Calculated properties

formula; symmetry; system; method; remark; highest optical phonon frequency at Γ [cm⁻¹]; expt.
ZnCdSc4Se8; C2; -; PET-MAD-S 1.6 (machine-learned potential); without LO-TO splitting; 295; -
tetragonal ZrMoN2; P4/mmm, #123; -; PET-OMAD-S (machine-learned potential); without LO-TO splitting; 521; -
AgAsO3; C2/c; +3.6% shear strain between [100] and [010]; PBE; without LO-TO splitting; 853; -
trigonal Sn6C5Ge; P31m, #157; -; MACE-MPA-0 (machine-learned potential); without LO-TO splitting; 486; -
MgZn2Se3; P3m1; -; PBEsol; without LO-TO splitting; 309; -
rhombohedral Cd2SeTe; R3m, #160; biaxial ε_∥ = -2%, (0001) plane; PBE; without LO-TO splitting; 166; -
GeSi3; R3m; -; GFN1-xTB (tight binding); without LO-TO splitting; 443; Si0.75Ge0.25 (diamond-type random alloy, Fd-3m): highest zone-centre phonon 502 cm⁻¹ (film, 300 K, Raman scattering)
ZrTi7N4; Amm2; -1% uniaxial strain along [001]; PBE; without LO-TO splitting; 628; -
SiGe; Cm; -0.8% biaxial strain in the (010) plane; MACE-MPA-0 (machine-learned potential); without LO-TO splitting; 409; Si0.5Ge0.5 (diamond-type random alloy, Fd-3m): highest zone-centre phonon 490 cm⁻¹ (film, 300 K, Raman scattering)
trigonal GaAlN2; P3m1, #156; biaxial ε_∥ = -2.4%, (0001) plane; revPBE; without LO-TO splitting; 711; -
Sr2HfTiO6; Pmm2; -; MACE-MPA-0 (machine-learned potential); without LO-TO splitting; 776; -
SrLi4CTe; R3m; at 3 GPa; PET-OMat-S (machine-learned potential); without LO-TO splitting; 530; -
trigonal Si2GeSn; P3m1, #156; -; PET-OMAD-S (machine-learned potential); without LO-TO splitting; 435; -
cubic Laves phase CaRh2; -; -; PET-OMat-S (machine-learned potential); without LO-TO splitting; 249; -
trigonal Cd2AsCl; P3m1, #156; biaxial ε_∥ = -1.2%, (0001) plane; PET-OMAD-S+D3(BJ) (machine-learned potential); without LO-TO splitting; 239; -
HfSnO4; Cmmm; -; PBEsol; without LO-TO splitting; 762; -
2H-WSe2; P6_3/mmc, #194; biaxial ε_∥ = -1%, (0001) plane; GFN1-xTB (tight binding); without LO-TO splitting; 314; unstrained WSe2 (P63/mmc): highest zone-centre phonon 310 cm⁻¹ (resonant Raman scattering)
trigonal Si3Ge2Sn; P3m1, #156; biaxial ε_∥ = +0.5%, (0001) plane; r2SCAN; without LO-TO splitting; 469; -
trigonal Al4TeSe2S; P3m1, #156; -; PBE+D3(BJ); without LO-TO splitting; 461; -
rhombohedral Bi2Sb2S3Te3; R3m, #160; -; LDA; without LO-TO splitting; 240; -
W2PtNi; Pmmm; +1.5% biaxial strain in the (001) plane, other dimensions held; PET-OMat-S (machine-learned potential); without LO-TO splitting; 209; -
trigonal Hf2TiCN2; P3m1, #156; -; PET-OMAD-S (machine-learned potential); without LO-TO splitting; 634; -
tetragonal CdTi4P4S; I4/mmm, #139; -; MACE-MPA-0 (machine-learned potential); without LO-TO splitting; 338; -
zinc blende AlP; F-43m, #216; -; PBE; without LO-TO splitting; 428; zone-centre TO phonon 54.6 meV (300 K)
tetragonal TaNiAl2; I4/mmm, #139; -; PBE; without LO-TO splitting; 308; -
tetragonal LaYPt4Sn4; P4mm, #99; -; PET-MAD-S 1.6 (machine-learned potential); without LO-TO splitting; 216; -
SnCSe4; C2/m; -; MACE-MPA-0 (machine-learned potential); without LO-TO splitting; 615; -
hexagonal Zn2InAlO5; P6_3/mmc, #194; under biaxial strain of +2% in the (0001) plane, other dimensions fixed; PBEsol; without LO-TO splitting; 706; -
rock salt NaF; -; -; PBE; without LO-TO splitting; 229; highest zone-centre phonon 250.5 cm⁻¹
monoclinic SnGe2SiO8; C2/m, #12; -; LDA; without LO-TO splitting; 839; -
tetragonal CsInHf2O6; P4/mmm, #123; pressure: 3 GPa; PBE; without LO-TO splitting; 855; -
rhombohedral MgS2; R-3m, #166; shear strain of +4.5% between the [0001] and [1-100] directions; PBEsol; without LO-TO splitting; 508; -